DFT results

Calculations on Ti2Pd3 [C2/m] with SG4 yield a DOS within ~0.2 eV of E$_{F}$ of 1.029 states/eV per atom.

Calculations on monoclinic BaPtSb$_{2}$ [P2/m] (lattice parameters set to BaPtAs$_{2}$ values) with HISS+SOC yield a DOS within ~0.2 eV of E$_{F}$ of 0.116 states/eV per atom.

Calculations on C38-type MnAlGe (uniaxial [001] strain of +2%) with r2SCAN-L yield a DOS within ~0.2 eV of E$_{F}$ of 0.337 states/eV per atom, a degree of spin polarisation around E$_{F}$ of 32.18 % and a max. atomic spin moment m$_{s}$ of 2.327 Bohr magnetons. Measurements on unstrained MnAlGe (P4/nmm) find an ordered moment of 1.4 μB (powder, for Mn, neutron diffraction).

Calculations on rhombohedral Sc$_{2}$Sb$_{2}$S$_{3}$Te$_{3}$ [R-3m] with r2SCAN+D3(BJ) yield a DOS within ~0.2 eV of E$_{F}$ of 0.407 states/eV per atom.

With vdW-DF, we obtain for MnFeAl [P4/nmm] a DOS within ~0.2 eV of E$_{F}$ of 0.872 states/eV per atom, a degree of spin polarisation around E$_{F}$ of 22.52 % and a max. atomic spin moment m$_{s}$ of 1.805 Bohr magnetons.

With HSE06, we obtain for hexagonal LaAuSn [P6$_{3}$mc] ((0001) biaxial strain, ε = +2%) (remark: doubtful: the average over energy may be far from the value at the Fermi level itself, and can even change the other way) a DOS within ~0.2 eV of E$_{F}$ of 0.171 states/eV per atom.

With vdW-DF2, we obtain for orthorhombic TcPd$_{2}$PtO$_{6}$ [Cmmm] a DOS within ~0.2 eV of E$_{F}$ of 0.702 states/eV per atom.

Calculations on orthorhombic Y$_{2}$Fe$_{4}$Si$_{3}$Ge [Amm2] (+2.4% (001) biaxial strain, out-of-plane dimension fixed) with PBEsol yield a DOS within ~0.2 eV of E$_{F}$ of 0.872 states/eV per atom, an energy difference ΔE with respect to the unstrained lattice of 17.26 meV per atom and a mean in-plane stress σ$_{∥}$ (positive = tensile) of 7.593 GPa.

Calculations on cubic La$_{7}$Al [Fm-3m] (lattice parameters set to La$_{7}$In values) with HSE06 yield a DOS within ~0.2 eV of E$_{F}$ of 1.044 states/eV per atom.

With HSE06, we obtain for MoSiN2 [P3m1] a DOS within ~0.2 eV of E$_{F}$ of 0.113 states/eV per atom.

With M11-L, we obtain for tetragonal TaMo$_{8}$ [I4/mmm] (under an applied pressure of 3 GPa) a DOS within ~0.2 eV of E$_{F}$ of 0.449 states/eV per atom.

Calculations on monoclinic TaW$_{2}$Ti [Pm] with HSE06 yield a DOS within ~0.2 eV of E$_{F}$ of 0.731 states/eV per atom and an average Fermi velocity of 4.877 10⁵ m/s.

Calculations on monoclinic TaSi$_{4}$C$_{3}$Ge$_{2}$ [Cm] with LDA yield a DOS within ~0.2 eV of E$_{F}$ of 0.350 states/eV per atom.

With r2SCAN, we obtain for orthorhombic AlBNP [Pmm2] (-3% (010) biaxial strain, out-of-plane dimension fixed) a DOS within ~0.2 eV of E$_{F}$ of 0.141 states/eV per atom, an energy difference ΔE with respect to the unstrained lattice of 24.11 meV per atom and a mean in-plane stress σ$_{∥}$ (positive = tensile) of -12.15 GPa.

Calculations on trigonal Ti$_{3}$VAl$_{2}$C$_{2}$ [P3m1] with HSE06 (remark: doubtful: the average over energy may be far from the value at the Fermi level itself, and can even change the other way) yield a DOS within ~0.2 eV of E$_{F}$ of 0.246 states/eV per atom.

Calculations on tetragonal KCu$_{2}$As$_{2}$ [I4/mmm] with r2SCAN+rVV10 yield a DOS within ~0.2 eV of E$_{F}$ of 0.289 states/eV per atom.

Calculations on rhombohedral Nb$_{2}$Mo$_{3}$ [R-3m] (under an applied pressure of 6 GPa) with PBEsol yield a DOS within ~0.2 eV of E$_{F}$ of 0.572 states/eV per atom.

Calculations on TiMo2TaSi4 [Pmm2] (+1.5% uniaxial strain along [010]) with HISS yield a DOS within ~0.2 eV of E$_{F}$ of 0.285 states/eV per atom, an energy difference ΔE with respect to the unstrained lattice of 2.759 meV per atom and a uniaxial normal stress (compression negative) of 4.312 GPa.

Calculations on CdGdPtGe2 [I-4m2] with HSE06 yield a DOS within ~0.2 eV of E$_{F}$ of 0.177 states/eV per atom, a degree of spin polarisation around E$_{F}$ of -6.70 % and a max. atomic spin moment m$_{s}$ of 7.138 Bohr magnetons.

With r2SCAN, we obtain for AuGeTe4 [C2/m] a DOS within ~0.2 eV of E$_{F}$ of 0.491 states/eV per atom.

Calculations on orthorhombic Ta$_{2}$ZnAl [Amm2] ((001) biaxial strain, ε = +3%) with HSEsol yield a DOS within ~0.2 eV of E$_{F}$ of 0.329 states/eV per atom, an average Fermi velocity of 4.956 10⁵ m/s, an energy difference ΔE with respect to the unstrained lattice of 30.23 meV per atom and a mean in-plane stress σ$_{∥}$ (positive = tensile) of 9.896 GPa.

With PBEsol, we obtain for cubic Li$_{2}$PdAl [F-43m] (lattice parameters set to Li$_{2}$PdIn values) a DOS within ~0.2 eV of E$_{F}$ of 0.405 states/eV per atom and an average Fermi velocity of 7.997 10⁵ m/s.

Calculations on tetragonal RhSn$_{2}$ [I4/mcm] with r2SCAN yield a DOS within ~0.2 eV of E$_{F}$ of 0.380 states/eV per atom.

With PBEsol, we obtain for cubic Ti$_{2}$Rh [Fd-3m] a DOS within ~0.2 eV of E$_{F}$ of 1.788 states/eV per atom.